Q: What does GGA-PBEsol give for tetragonal intermetallic MnCuAl2 in P4/mmm?
A: The wavenumber of the lowest-lying optical phonon at the Brillouin zone centre (negative if imaginary) is 180.8 1/cm.

Q: What does r²SCAN give for GaAl5 in P-6m2?
A: The formation enthalpy is 0.1 eV/atom.

Q: What does LAK give for cubic Al4P3N in P-43m?
A: The hole effective mass (harmonic mean over directions) is 0.447 m₀ and the ΔE_mix vs. F-43m AlP and F-43m AlN is 207.2 meV atom⁻¹.

Q: What does PET-OMAD-S (machine-learned potential) give for monoclinic Sr4GeTeI2 in P2/m (+3% [100] uniaxial strain)?
A: The wavenumber of the lowest-lying optical phonon at the Brillouin zone centre (negative if imaginary) is 22.98 1/cm.

Q: What does HSE06+D3 give for trigonal lithium hafnium bromide Li2HfBr6 in P-31m?
A: The theoretical energy band gap is 4.5 eV.

Task: estimate the HSE06 result for orthorhombic cesium gold magnesium telluride CsAuMgTe2 in Cmme (-1.5% biaxial strain parallel to (010)).
Answer: theoretical direct gap Eg,dir 3.095 eV, E_strained − E_unstrained 1.362 meV atom⁻¹ and average in-plane stress (tensile positive) -0.403 GPa

Q: What does BEEF-vdW give for monoclinic intermetallic TaNbMo2 in C2/m?
A: The electronic DOS in a window of about ±0.2 eV centered on the Fermi energy is 0.736 states/eV per atom and the mean magnitude of the group velocity on the Fermi surface is 6.219 10⁵ m/s.

Q: What does LDA give for rhombohedral strontium calcium fluoride SrCaF2 in R-3m?
A: The V/N is 21 Å³ per atom.

Q: What does GGA-PBEsol give for Mg2AlNbO6 in Fm-3m (remark: without LO-TO splitting)?
A: The top zone-centre optical mode is 944 1/cm.

Q: What does r2SCAN+rVV10 give for SrBrI in C2/m?
A: The average Sr-site bond length (6 nearest neighbors) is 3.167 Å.

Q: What does r²SCAN give for orthorhombic intermetallic MnFePt2Ni4 in C222?
A: The average nearest-neighbor distance around Mn (CN = 12) is 2.606 Å.

Task: estimate the HSE06 result for orthorhombic titanium vanadium silicide Ti3VSi2 in Cmmm.
Answer: electronic DOS in a window of about ±0.2 eV centered on the Fermi energy 0.556 states/eV per atom

Task: estimate the GGA-PBEsol result for wurtzite BN.
Answer: V/N 6 Å³ per atom
In the lab, BN (F-43m) shows a volume of 5.91 Å³/atom (diffraction).

Q: What does GGA-PBEsol give for trigonal scandium indium gallium nitride Sc3In2GaN6 in P-3m1?
A: The V/N is 11 Å³ per atom.

Task: estimate the HSE06 result for Mo2Si3C5 in R3m.
Answer: formation enthalpy 0.1 eV/atom

Task: estimate the MACE-MPA-0 (machine-learned potential) result for trigonal VCr2SiC4 in P3m1.
Answer: bulk modulus B0 159 GPa

Q: What does BEEF-vdW give for orthorhombic hafnium tungsten titanium silicide Hf2WTiSi4 in Pmm2 (with the lattice vectors of Nb2WTiSi4)?
A: The electronic DOS in a window of about ±0.2 eV centered on the Fermi energy is 0.657 states/eV per atom.

Task: estimate the LDA result for LiCuH in P4/mmm.
Answer: electronic DOS in a window of about ±0.2 eV centered on the Fermi energy 0.224 states/eV per atom and mean magnitude of the group velocity on the Fermi surface 8.397 10⁵ m/s

Q: What does HSE06 give for CuPt-ordered GaAlAs2 (+1.5% biaxial strain parallel to (0001))?
A: The theoretical direct gap Eg,dir is 1.405 eV.

Q: What does GGA-PBEsol give for monoclinic scandium chromium sulfide Sc2CrS4 in C2/m?
A: The polycrystalline longitudinal sound velocity is 5.747 km/s, the vt (polycrystal) is 3.627 km/s and the θD from elastic constants is 453.6 K.

Q: What does GGA-PBEsol give for LiLuNiSn in F-43m (+2% biaxial strain in the (001) plane)?
A: The E_strained − E_unstrained is 6.731 meV atom⁻¹ and the average in-plane stress (tensile positive) is 3.387 GPa.

Q: What does r²SCAN give for Li3Ga in Fm-3m (-1.2% biaxial strain in the (110) plane)?
A: The electronic DOS in a window of about ±0.2 eV centered on the Fermi energy is 0.369 states/eV per atom, the mean magnitude of the group velocity on the Fermi surface is 8.654 10⁵ m/s, the E_strained − E_unstrained is 0.927 meV atom⁻¹ and the average in-plane stress (tensile positive) is -0.856 GPa.

Q: What does HSE06 give for tetragonal beryllium telluride BeTe in P42/mnm (+2% [110] uniaxial strain)?
A: The theoretical energy band gap is 2.6 eV.
Measurements on unstrained BeTe (zinc blende, F-43m) find a band gap of 2.8 eV (300 K, indirect, optical reflection).

Q: What does PET-OMat-S (machine-learned potential) give for orthorhombic barium strontium zinc arsenide BaSrZnAs2 in Cmc21?
A: The Voigt–Reuss–Hill shear modulus is 21.12 GPa, the modulus of elasticity (Hill average) is 53.42 GPa, the ν_VRH is 0.265, the polycrystalline longitudinal sound velocity is 3.656 km/s, the vt (polycrystal) is 2.069 km/s and the θD from elastic constants is 221.4 K.